Calculated properties

[PW91] CdI2-type platinum diselenide: electronic DOS in a window of about ±0.2 eV centered on the Fermi energy = 0.236 states/eV per atom
[HSE06@PBE] MgI2, sheet, -1.6% uniaxial strain in its plane, at right angles to a shortest lattice vector: IP = 6.84 eV
[PBE] Ir3LaSi2 (space group #191), biaxial ε∥ = -2%, (0001) plane: out-of-plane strain ε⊥ for the (0001) orientation = 1.464 %
[LDA] AgBaAs (space group #194): mean atomic volume = 25.9 A^3/atom [experimental value: volume = 27.32 Å³/atom (diffraction)]
[revPBE] ordered In0.4Ga0.6P0.8As0.2 (space group #44), biaxially strained by +1.6% in the (010) plane, cell otherwise fixed: mh* (harmonic average over directions) = 0.128 m_e
[PBEsol] ZnCd2S2Se (space group #44), ε = +3% along [100], all other strain components zero: avg. NN distance rNN = 2.432 Å, distance from zinc to the closest atom in its first coordination shell = 2.333 Å, longest Zn–neighbour distance in the first coordination sphere = 2.494 Å
[r²SCAN] indium(I) bromide (InBr) (space group #63), under 1.5 GPa: longest Br–neighbour distance in the first coordination sphere = 3.223 Å, ΔV/V = -6.838 %
[HSE06] ordered Cd0.5Mg0.5S0.5Se0.5 (space group #25): theoretical band gap Eg = 2.64 eV
[rSCAN] Ga2TaScAs2 (space group #22): electronic DOS in a window of about ±0.2 eV centered on the Fermi energy = 0.359 states/eV per atom
[vdW-DF-cx] RuSi2 (space group #225), constrained to the NiSi2 lattice (remark: without LO-TO splitting): highest Γ-point phonon frequency = 357 cm⁻¹
[PBE] MoVTa2P4 (space group #6), uniaxial [010] strain of -1%: longest P–neighbour distance in the first coordination sphere = 2.953 Å, mean transverse normal strain = 0.212 %
[LAK] ordered Hf0.5Zr0.5Sn2S6, 2D slab, uniaxially strained by +2% along a shortest lattice vector: IP = 7.27 eV
[PET-OMat-S (machine-learned potential)] CuCoTi2 (space group #123): shear modulus (VRH average) = 27.50 GPa, Young's modulus (Voigt–Reuss–Hill average) = 77.48 GPa, elastic constant C11 = 159.5 GPa, elastic constant C12 = 133.5 GPa, elastic constant C13 = 130.4 GPa, elastic constant C33 = 165.4 GPa
[AM05] cubic niobium monocarbide: compression modulus = 326 GPa [experimental value: bulk modulus = 307 GPa (initial value from lattice parameter compression, shock-based marker pressure scale, high-pressure X-ray diffraction)]
[PET-MAD-S 1.6 (machine-learned potential)] ordered GaSb0.25As0.75 (space group #215), constrained to the In4SbAs3 lattice: vL (polycrystal) = 3.768 km s⁻¹, speed of sound (shear waves, polycrystal) = 2.543 km s⁻¹, elastic-constant Debye temperature TD = 266.0 K
[PET-OMAD-S (machine-learned potential)] ordered Hf0.5Zr0.5C (space group #166): mean atomic volume = 12.5 A^3/atom